When beta-PtI2 is calculated with r2SCAN+D4, the mass density is 6.93 g/cm³. Experimentally, PtI2 (P21/c) has a density of 7.65 g/cm³.

When CsCl-type TlBr [Pm-3m] is calculated with a fit to the RPA's screening (on r2SCAN's bands), the inverse screening length is 1.18 Å⁻¹.

We ran r²SCAN on Sn(SeO3)2 [P-3] (window: 700 1400) and found that its wavenumber of the most intense Raman band in the 700–1400 cm⁻¹ region is 895 cm⁻¹, its Raman scattering efficiency of the strongest peak in the 700–1400 cm⁻¹ range is 42.2 10⁻⁹ per cm and steradian, its combined scattering efficiency of all Raman peaks from 700 to 1400 cm⁻¹ (longitudinal optical phonons omitted) is 42.2 10⁻⁹ per cm and steradian, its integrated intensity of the strongest Raman peak between 700 and 1400 cm⁻¹ relative to the total above 50 cm⁻¹ (LO modes excluded) is 5 % and its frequency of the highest optical mode at q = 0 neglecting LO–TO splitting is 895 cm⁻¹.

We ran HSE on CsNa2NbSe4 [I-42m] and found that its theoretical Eg^dir is 2.53 eV.

When Ag2PbSiS4 [Ama2] is calculated with HSE06 with spin-orbit coupling, the CBM Rashba splitting coefficient calculated with HSE06 is 0.44 eV Å, the HSE06 single-axis weight of the spin polarisation at the bottom of the conduction band is 100 %, the overall single-axis fraction of the CBM spin texture (HSE06) is 50 %, the valley splitting at the valence band maximum (HSE06) is 0.000 meV and the HSE06 lowest direct band gap minus fundamental band gap, both including spin–orbit coupling is 0.00 eV.

We ran r²SCAN on CsTaO3 [R3m] and found that its volume per atom is 14.8 Å³/atom.

When NaTl(IO3)2 [R3] is calculated with r²SCAN, the volume per atom is 17.5 Å³/atom.

When LiMgIrAl [F-43m] is calculated with r²SCAN, the formation energy per atom is -0.44 eV/atom.

We ran GGA-PBEsol on MoPN [P3m1] (temperature: 300) and found that its maximum directional κ_lat at T = 300 K from the phonon BTE with PBEsol force constants is 120.24 W/m-K, its average lattice thermal conductivity of the isotopically pure crystal at 300 K (BTE, PBEsol) is 120.64 W/m-K, its 4ph share of the total scattering rate of heat-carrying phonons in a PBEsol phonon BTE calculation at 300 K is 1 % and its Λ50 (PBEsol phonon BTE, 300 K) is 164.7 nm.

When LaBiO2Se [I4mm] is calculated with DD-r2SCANH with spin-orbit coupling, the DD-r²SCANH direct–fundamental gap difference Eg,dir − Eg is 0.12 eV.

We ran PBEsol with the coupling to phonons on LiGa2Al [P4/mmm] and found that its Sommerfeld constant γ is 4.33 mJ/(mol K²).

When Sr3Au2 [R-3] is calculated with GGA-PBEsol, the volume per atom is 31.9 Å³/atom. In the lab, it shows a volume of 32.59 Å³/atom (diffraction).

We ran r²SCAN on Li6SrRh2 [P6/mmm] and found that its magnetic moment per atom is 0.00 μB/atom.

When LiAlGeO4 [P6_422] is calculated with r2SCAN+rVV10, the lowest optical phonon frequency ω_opt(Γ) is -56 cm⁻¹ and the maximum phonon frequency ω_max at Γ (with NAC) is 1010 cm⁻¹.

When Hg6Sb4O5Br8 [C2/c] is calculated with r²SCAN, the volume per atom is 30.6 Å³/atom.

When AcPdAu [P6_3/mmc] is calculated with phonons alone in r2SCAN, at 300 K, the electron mean free path λ at 300 K (r2SCAN) is 6.5 nm.

When Ba5Au4Te3 [P-3m1] is calculated with r2SCAN+rVV10, for the best-conducting or the mean polarisation, the lowest plasmon excitation energy (polarization-averaged or polarized along the best-conducting direction) is 0.96 eV.

We ran r2SCAN+rVV10 on Be2AlAsSe2 [Pmn2_1] and found that its volume per atom is 19.0 Å³/atom.

We ran r2SCAN+rVV10 on NaCaTaS4 [Pnma] and found that its volume per atom is 25.9 Å³/atom.

We ran HSE on Ba2CdWO6 [P-3m1] and found that its theoretical electronic band gap is 4.34 eV.

We ran GGA-PBEsol on LiLu2Pd3 [P4/mmm] and found that its magnetic moment per atom is 0.00 μB/atom.

When BaY2PdO5 [P4/mbm] is calculated with Boltzmann equation in r2SCAN, the average lattice thermal conductivity at 300 K from the Boltzmann transport equation with r2SCAN is 3.21 W/m-K.

When β-Zn2(SeO3)Cl2 is calculated with r2SCAN+D4, the magnetic moment per atom is 0.00 μB/atom.

We ran r²SCAN on TlCuHfS3 [Cmcm] and found that its clamped-ion permittivity ε∞ computed with the r2SCAN functional is 8.73.